First-principles data

Measurements on TiB (Pnma) find a formation enthalpy of -160 kJ/mol (298 K).
Task: estimate the RPBE//rev-vdW-DF2 result for FeB-type TiB (remark: not checked against measurements).
Answer: formation energy -0.82 eV per atom

Experiment gives NbF5 (C2/m) a formation enthalpy of -1814 kJ/mol, or -3.133 eV per atom (at 298 K, by fluorine combustion calorimetry).
Task: estimate the rev-vdW-DF2 result for monoclinic NbF5 (C2/m) (remark: not checked against measurements; has imaginary modes).
Answer: formation energy -3.18 eV per atom

Q: What does RPBE on rescaled r²SCAN geometries give for tetragonal Ti2CN (I41/amd)?
A: The formation energy is -1.23 eV per atom.

Task: estimate the optB88-vdW//rev-vdW-DF2 result for V4Zn5 (I4/mmm) (remark: not checked against measurements).
Answer: formation energy -0.05 eV per atom

Experimentally, NbN (phase not stated) has a formation enthalpy of -59 kcal/mol (298 K).
Q: What does rev-vdW-DF2 give for anti-NiAs-type NbN (remark: not checked against measurements)?
A: The formation energy is -1.29 eV per atom.

Experimentally, ZrN (Fm-3m) has a formation enthalpy of -88 kcal/mol (rock-salt, 298 K).
Q: What does RPBE//rev-vdW-DF2 give for rock-salt ZrN (Fm-3m) (remark: not checked against measurements)?
A: The formation energy is -1.54 eV per atom.

Task: estimate the rev-vdW-DF2 result for orthorhombic Ru2P (Pnma) (remark: not checked against measurements; has imaginary modes).
Answer: formation energy (from solid Ru and black phosphorus) -0.38 eV per atom

Task: estimate the r²SCAN+rVV10//rev-vdW-DF2 result for hexagonal RuBr3 (P63/mcm) (remark: not checked against measurements; has imaginary modes; open d shells are described poorly without a U).
Answer: formation energy (from solid Ru and Br₂ gas) -0.64 eV per atom

Measurements on TiAl3 (γ, I4/mmm) find a formation enthalpy of -142.3 kJ/mol.
Task: estimate the optB86b-vdW on r²SCAN geometries result for TiAl3 (I4/mmm).
Answer: formation energy -0.40 eV per atom

As measured, TaB2 (P6/mmm) has a formation enthalpy of -188.7 kJ/mol (298 K, fluorine bomb calorimetry).
Task: estimate the RPBE//rev-vdW-DF2 result for AlB2-type TaB2 (remark: not checked against measurements).
Answer: formation energy -0.63 eV per atom

Q: What does RPBE//rev-vdW-DF2 give for orthorhombic Rh2Si (Pnma)?
A: The formation energy is -0.70 eV per atom.

Experiment gives CoAl (Pm-3m) a formation enthalpy of -26.4 kcal/mol (CsCl type).
Task: estimate the PBEsol on rescaled r²SCAN geometries result for cubic CoAl (Pm-3m) (remark: run without spin, though r2SCAN would give the crystal moments).
Answer: formation energy -0.63 eV per atom